rubidium (space group Fm-3m, #225) | rev-vdW-DF2 | theoretical bandgap 0.0 eV [experiment: Rb (Im-3m): band gap 0 eV (a metal, no gap)]
rock-salt lithium bromide (space group Fm-3m, #225), at a pressure of 5 GPa | HSE06 | theoretical bandgap 6.8 eV [experiment: LiBr (Fm-3m) at ambient pressure: band gap 7.6 eV]
Ti2ZrC3 (space group I4/mmm, #139) | LDA (VWN) | theoretical bandgap 0.0 eV
ordered GaP0.75As0.25 (space group R3m, #160) | LDA | theoretical bandgap 1.2 eV [experiment: GaP0.75As0.25 (alloy, F-43m): band gap 2.12 eV (300 K, indirect, single-crystal epitaxial film, optical measurement)]
gamma-TiCu, at a pressure of 4.5 GPa | r²SCAN | theoretical bandgap 0.0 eV
ordered Sc0.5In0.5N (space group R3m, #160), at a pressure of 10 GPa | LDA | theoretical bandgap 1.5 eV
antifluorite lithium telluride | GW (G₀W₀@PBE) | theoretical bandgap 3.7 eV
rock-salt KBr (space group Fm-3m) | PBE0@PBE | theoretical bandgap 6.4 eV [experiment: band gap 7.4 eV]
ordered Ga0.5Sc0.5N (space group P3m1, #156) | r²SCAN | theoretical bandgap 2.6 eV
NaMgAs (space group P4/nmm, #129), (001) in-plane biaxial strain of +2% | GW (G₀W₀@PBE) | theoretical bandgap 1.8 eV
Cd2HgSSe2 (space group I-4m2, #119) | HSE06@PBE | theoretical bandgap 0.9 eV
zinc(II) oxide, uniaxial strain ∥ [0001]: +2.25%, transverse dimensions constant | vdW-DF-cx | theoretical bandgap 0.7 eV [experiment: unstrained ZnO (wurtzite, P63mc): band gap 3.35 eV (300 K, direct)]
ordered Rb0.5K0.5MgF3 (space group Fm-3m, #225) | HSE03 | theoretical bandgap 9.3 eV
rock-salt strontium sulphide (space group Fm-3m, #225) | GGA-PBEsol | theoretical bandgap 2.3 eV [experiment: band gap 4.1 eV (298 K)]
RuWN (space group P4/nmm, #129), lattice fixed to that of ZrWN | GGA-PBE | theoretical bandgap 0.0 eV
zinc-blende boron nitride, at a pressure of 2 GPa | GW (G₀W₀@PBE) | theoretical bandgap 6.1 eV [experiment: BN (zincblende, F-43m) at ambient pressure: band gap 6.4 eV (300 K, indirect)]